First-principles data

Cs₂KYNb₂O₈ (P3m1) / DFT-r2SCAN / mean atomic volume 20 Å³ per atom
MnFePtNi₃ (P4mm) / MACE-MPA-0 (machine-learned potential) / mean atomic volume 12 Å³ per atom
ScTi₂Fe₃ (P4/mmm) / r2SCAN+rVV10 / mean atomic volume 13 Å³ per atom
LaYInGa (P4mm) / DFT-r2SCAN / mean atomic volume 27 Å³ per atom
NbAu₂ (P6/mmm), at 4 GPa / PET-OMAD-S (machine-learned potential) / mean atomic volume 16 Å³ per atom [expt.: NbAu2 (P6/mmm) at ambient pressure: volume = 16.89 Å³/atom (diffraction)]
TiNb₅ (Cmmm), at 7.5 GPa / BEEF-vdW / mean atomic volume 17 Å³ per atom
Cd₂MgS₃ (P6₃mc) / PET-MAD-S 1.6 (machine-learned potential) / mean atomic volume 24 Å³ per atom
CdZn₄S₃Te₂ (R3m), at 2 GPa / WC / mean atomic volume 23 Å³ per atom